Computed values

crystal	space group	case	measured	functional	remark	result
C48H20Cl4	P-1	-	a = 4.074, b = 14.151, c = 14.771 Å (single crystal, 200 K, single-crystal X-ray diffraction, on the paper's own axes)	r²SCAN+D3(BJ)	doubtful: two programs disagree under rVV10	a 3.977 Å
orthorhombic germanium monotelluride	-	P = 4 GPa	GeTe (R3m) at ambient pressure: refractive index = 6 (polycrystal, 298 K, zero-frequency limit, electronic part only)	LAK	-	reflectance R at λ = 589 nm 79.17 %; refractive index n (λ = 193 nm) 1.673; extinction coefficient k at 193 nm 1.478
LuZrSi2	Amm2	-	-	GGA-PBEsol	-	E_form -0.9 eV/atom
NbMoSeTe3	P-6m2	-2.25% strain along [1-100], no Poisson relaxation	-	DFT-LDA	-	electronic density of states near the Fermi level (within about 0.4 eV) 0.553 states/eV per atom
MnV2S6	C2/m	-	-	DFT-LDA	-	electronic density of states near the Fermi level (within about 0.2 eV) 0.351 states/eV per atom; DOS spin polarization near EF -18.87 %; largest atomic spin magnetic moment 1.173 μB
bismuth tetroxide	P42/mnm	relaxed from the rutile structure	-	HSE	doubtful: it includes the strain energy of another functional's geometry	E_form -0.8 eV/atom
CaScAl6	P4/mmm	-	-	r²SCAN	-	volume per atom 18 A^3/atom
Eu2Zn7Al	P-4m2	ε_[110] = +2%, uniaxial	-	GGA-PBEsol	-	volume per atom 19 A^3/atom
C2H2Cl4	P21/c	-	-	HISS	-	computed minimum direct band gap 7.812 eV
ZnSbAs	P3m1	in the HgSbAs lattice	-	DFT-LDA	-	electronic density of states near the Fermi level (within about 0.2 eV) 0.385 states/eV per atom
Au5In4Bi	P3m1	-	-	r²SCAN+SOC	doubtful: it includes the strain energy of another functional's geometry	E_form -0.1 eV/atom
URhIn	P-62m	(0001) biaxial strain, ε = +1.5%	-	HSE12	-	electronic density of states near the Fermi level (within about 0.2 eV) 0.506 states/eV per atom; DOS spin polarization near EF 0.08 %; largest atomic spin magnetic moment 2.062 μB
C13H6F4O4Se	P212121	-	-	DFT-LDA	doubtful	me* 4.04 mₑ
HfZr2Mg3	I4/mmm	-	-	r²SCAN	-	D_calc 5.586 g/cm3; average nearest-neighbor distance 3.023 Å; a 4.947 Å; lattice constant c 21.08 Å; avg. NN distance at the Mg site (8 neighbors) 3.034 Å
Pd2AuNiSn4	P-3m1	-	-	LAK	doubtful: it includes the strain energy of another functional's geometry	E_form -0.2 eV/atom
A-lanthanum(III) oxide	-	+2% strain along [11-20], no Poisson relaxation	La2O3 (C-form, Ia-3): optical gap = 5.6 eV (film, onset of strong absorption, UV absorption edge)	PBE0@PBE	-	computed minimum direct band gap 6.581 eV